Calculated properties

Task: estimate the r2SCAN result for the (11-26) surface of ScCrN2 [R-3m] (ending in N over ScCr).
Answer: outward relaxation of surface N atoms relative to the slab center -0.21 Å

Task: estimate the r2SCAN result for the (111) surface of NpP [Fm-3m] (ending in half a plane of P over Np).
Answer: atom-projected moment m of the Np atoms closest to the surface 3.46 Bohr magnetons

Task: estimate the r2SCAN+rVV10 with HSE06 band edges result for N vacancy in C10H6N2O4 [P-1] (site 2i at 0.42 0.03 0.19, in equilibrium with the phases into which the crystal would decompose).
Answer: defect formation enthalpy with the Fermi energy at midgap 1.11 eV

Task: estimate the HSE06 result for S on F's site in cubic perovskite CsCaF3 [Pm-3m] (remark: further charges may be stable).
Answer: ε(3+/2+) − Ev 2.10 eV, Ec − ε(3+/2+) 7.14 eV, ε(2+/1+) − Ev 2.47 eV, Ec − ε(2+/1+) 6.77 eV, ε(1+/0) − Ev 3.48 eV and Ec − ε(1+/0) 5.76 eV

Q: What does r2SCAN+rVV10 with HSE06 band edges give for La replacing Hg in Hg3ZnS4 [P-43m, cubic] (optimal growth conditions for forming the defect)?
A: The E_f(q = +1, EF = E_VBM) is 0.36 eV and the E_f(q = 0, EF = E_VBM) is 1.40 eV.

Q: What does r2SCAN give for a (110) slab of chalcocyanite (copper sulfate) (outermost layer O, subsurface 2 O)?
A: The atom-projected moment m of the Cu atoms closest to the surface is 0.67 Bohr magnetons.

Q: What does r2SCAN give for a random solid solution of (LaxGd1−x)2O3 (x = 0.125) [Ia-3, cubic]?
A: The atomic volume is 16.1 A^3/atom.

Q: What does r2SCAN give for N and O on each other's sites in Zn4P6ON12 [I-43m] (charge: 0)?
A: The antisite pair formation energy (nearby sites) is 0.79 eV.

Task: estimate the r2SCAN with HSE06 band edges result for La replacing Sr in Sr4Nb2O9 [P6_3/m, hexagonal] (at (0, 0, 0) on the 2b Wyckoff position).
Answer: 300 K emission peak width (FWHM) for capture of a VBM hole by the 0 charge state 0.67 eV

Q: What does r2SCAN+U give for FePO4 [Cmcm]?
A: The theoretical minimum direct band gap is 2.32 eV.

Q: What does HSE06 give for the (110) surface of BaZnF4 [Cmc21] (ending in F over Ba, from the bulk band edges)?
A: The EA is 0.52 eV.

Task: estimate the r2SCAN+rVV10 result for the (010) surface of SrCaZnSb2 [Cmc21] (ending in Sr over Sb, from the bulk band edges).
Answer: ionization potential 2.64 eV

Task: estimate the r2SCAN+rVV10 with HSE06 band edges result for Y on Ca's site in rock-salt CaSe [Fm-3m].
Answer: ε(1+/0) − Ev 2.92 eV and Ec − ε(1+/0) 0.05 eV

Task: estimate the HSE06 result for Sr7GeN6(100) surface [Pbcn, orthorhombic] (outermost layer Sr, subsurface Sr and N, from the bulk band edges).
Answer: ionization potential 2.22 eV

Task: estimate the DD-RSH-CAM result for Y replacing Ce in ceria (CeO2) (remark: further charges may be stable).
Answer: ε(2+/1+) − Ev 1.51 eV, Ec − ε(2+/1+) 3.44 eV, ε(1+/1-) − Ev 1.63 eV and Ec − ε(1+/1-) 3.32 eV

Q: What does HSE06 give for Sr2RhSbO6(001) surface [P2_1/c, monoclinic] (outermost layer 2 O, subsurface RhSb, from the bulk band edges)?
A: The ionization potential is 5.95 eV.

Task: estimate the r2SCAN+rVV10 result for a random solid solution of MoxNb1−xSe2 (x = 0.25) [R3m, rhombohedral].
Answer: average first-neighbour Mo–Se interatomic distance 2.55 Å and average first-neighbour Nb–Se interatomic distance 2.60 Å

Q: What does HSE06 give for the (101) surface of Sr5Ga6O14 [P21/c] (ending in half a plane of O over half a plane of O and O, from the bulk band edges)?
A: The EA is 2.01 eV.

Q: What does r2SCAN give for copper dissolved at low concentration in orthorhombic nickel germanide (remark: it replaces Ni)?
A: The heat of solution ΔH_sol at the solubility limit is 0.45 eV and the misfit volume ΔV is 2.7 Å³ per solute atom.

Task: estimate the r2SCAN+U result for a random solid solution of NixMn1−xMoO4 (x = 0.25) [P2/c, monoclinic].
Answer: atomic volume 11.2 A^3/atom

Q: What does HSE06 give for interstitial O adjacent to a Si monovacancy in zincblende SiGe (ordered alloy structure) (remark: v_Si–O_i(-2) can rearrange into a lower defect; shallow levels aren't counted)?
A: The min. stable charge state is -2 e.

Task: estimate the r2SCAN result for CeZnIn(10-10) surface [P6_3/mmc, hexagonal] (outermost layer half a layer of Ce, subsurface ZnIn).
Answer: atom-projected moment m of the Ce atoms closest to the surface 1.17 Bohr magnetons

Q: What does r2SCAN with HSE06 band edges give for vanadium replacing Ti in brookite titanium dioxide [Pbca, orthorhombic]?
A: The 300 K emission peak width (FWHM) for capture of a VBM hole by the 0 charge state is 0.59 eV.

Q: What does r2SCAN with HSE06 band edges give for N vacancy in InAlN2 [I-42d] (in equilibrium with the phases into which the crystal would decompose) (remark: further charges may be stable)?
A: The defect formation enthalpy with the Fermi energy at midgap is 1.73 eV.

Q: What does HSE06 give for HgCdTe2(100) surface [P-4m2, tetragonal] (outermost layer CdTe, subsurface HgTe, from the bulk band edges)?
A: The EA is 4.70 eV.

Task: estimate the r2SCAN+rVV10 result for Ca2ScHfBi4(100) surface [P2/m, monoclinic] (outermost layer half a layer of CaSc, subsurface Bi).
Answer: surface energy 1.13 J m⁻²

Q: What does HSE06 give for a random solid solution of HfSe2.25S0.75 [P2_1/m, monoclinic]?
A: The energy gap to the conduction band edge at the zone-boundary point k = (0.5, 0, −0.5) is 1.23 eV and the energy gap to the conduction band edge at the zone-boundary point k = (0, 0, 0.5) is 1.47 eV.

Q: What does r2SCAN give for sodium arsenide(0001) surface [P6_3/mmc, hexagonal] (outermost layer Na, subsurface NaAs, from the bulk band edges)?
A: The ionization potential is 2.78 eV.

Q: What does r2SCAN with HSE06 band edges give for La replacing Ba in BaCu2Se2 [Pnma, orthorhombic] (remark: further charges may be stable)?
A: The number of unpaired electrons (q = +1) is 0.00 and the number of unpaired electrons (q = 0) is 1.

Q: What does r2SCAN give for pseudowollastonite (calcium metasilicate) [C2/c, monoclinic]?
A: The atomic volume is 13.2 A^3/atom.
When it is measured, the volume is 13.28 Å³/atom (diffraction).

Q: What does r2SCAN+rVV10 with HSE06 band edges give for F on Se's site in SiAs4Se8 [F-43m] (site 16e at 0.12 0.12 0.12)?
A: The ε(1+/1-) − Ev is 0.93 eV and the Ec − ε(1+/1-) is 0.10 eV.

Q: What does HSE06 give for Si replacing In in CuAu-I ordered InGaAs2 [P-4m2, tetragonal] (ordered alloy structure)?
A: The net spin moment at charge +1 is 0 Bohr magnetons.